Calculated properties

AlAuBa₂O₄ in P4/mmm | MACE-MPA-0 (machine-learned potential) (remark: without LO-TO splitting) | highest Γ-point phonon frequency 568 cm-1
CaNi2Si2N in I4/mmm | HSE06 (remark: without LO-TO splitting) | highest Γ-point phonon frequency 963 cm-1
Zn₂MgS₂Te in Imm2, -1.6% uniaxial deformation along [100] | PET-OMAD-S (machine-learned potential) | average volume per atom 23.0 Å³/atom
Mn2CoSn in F-43m | r2SCAN | length of lattice vector a 6.204 Å | calculated density 7.998 g cm⁻³ | average distance from each atom to its closest neighbor 2.686 Å | minimum first-shell distance around Sn 2.686 Å | maximum distance from Sn to its first-shell neighbors 2.686 Å; vs measured: a = 6.059 Å (polycrystal, powder XRD)
Bi₂Ca in Cmcm | HSE06 | E_f -0.59 eV atom⁻¹
VRu2Zn in P4/mmm | HSE06 | c13 179.6 GPa | c33 289.8 GPa | c44 100.5 GPa | Poisson's ratio ν_H in the Hill approximation 0.310 | polycrystalline longitudinal elastic wave velocity v_l 6.133 km/s | aggregate shear-wave velocity V_S 3.218 km/s
SrYCuS3 in Cmcm | HSE06 | theoretical energy band gap 2.28 eV
Mn₂MgO₃ in C2/m | PBEsol | theoretical energy band gap 1.08 eV
SnSi₅ in C2/m | optB88-vdW | E_f 0.09 eV atom⁻¹
YScGa in P4/nmm, on the lattice of YScSn | HSE06 | theoretical energy band gap 0.00 eV
ZnV2O6 in Amm2, +2% biaxial strain in the (001) plane, other dimensions held | HSE06+BSE | exciton binding energy (lowest direct state) 1.447 eV | spectral position of the lowest-energy bright exciton 2.183 eV
PbMgCs₂Se₃S in Cm | PBEsol | orientationally averaged effective hole mass (harmonic average) 0.558 m₀ | polycrystalline shear modulus in the Voigt-Reuss-Hill approximation 10.69 GPa | polycrystalline Young's modulus (Hill) 27.35 GPa | highest Γ-point phonon frequency of the simulation cell 299.4 cm-1 | ΔE_mix vs. I4̄2m Cs₂MgPbSe₄ and I4̄2m Cs₂MgPbS₄ 1.651 meV atom⁻¹ | Poisson's ratio ν_H in the Hill approximation 0.279
GaIn₃ in Pm3̄m | PBEsol | E_f 0.05 eV atom⁻¹
AgVTi₂ in P4₂/mmc | PET-MAD-S 1.6 (machine-learned potential) | E_f 0.16 eV atom⁻¹
SnMnAgCuSe₄ in I4̄ | PBEsol+DMFT | largest local d moment surviving at long times in the paramagnet 4.512 μ_B | largest unscreened (instantaneous) d-shell local moment 4.555 μ_B
CdPd₂Zr in Fm3̄m, fixed ZrPd₂In cell | PBEsol | DOS within ~0.2 eV of E_F 0.652 states/eV per atom | ⟨v_F⟩ 5.020 10⁵ m/s
AuReO4 in I-4 | MACE-MPA-0 (machine-learned potential) (remark: doubtful: it relaxed to a cell whose proportions differ from the given one's by over 8%) | E_f -1.16 eV atom⁻¹
RuMnLaP₂ in I4̄m2 | HSE06 | average volume per atom 16.4 Å³/atom
lead dioxide in I4/m | SevenNet-0+D3(BJ) (machine-learned potential) | E_f -0.86 eV atom⁻¹; vs measured: PbO2 (plattnerite, P42/mnm): formation enthalpy = -277.4 kJ/mol (298.15 K)
Pb₉Sn₂Si in P3m1 | r2SCAN (remark: without LO-TO splitting) | highest Γ-point phonon frequency 268 cm-1
SnCd₄Se₅ in I4/mmm, +2% uniaxial deformation along [110] | PBEsol (remark: without LO-TO splitting) | highest Γ-point phonon frequency 167 cm-1
Al₂GaB₂As₅ in Imm2 | PBEsol | aggregate shear-wave velocity V_S 3.472 km/s | Debye temperature from elastic constants 431.6 K
SiTe in Cmc21, -1% biaxial strain in the (010) plane | r²SCAN+D3(BJ) (remark: without LO-TO splitting) | highest Γ-point phonon frequency 517 cm-1
cubic perovskite NbBaO₃ in Pm3̄m, at a pressure of 15 GPa | r2SCAN | average volume per atom 12.8 Å³/atom; vs measured: NbBaO3 (Pm-3m) at ambient pressure: volume = 13.18 Å³/atom (diffraction)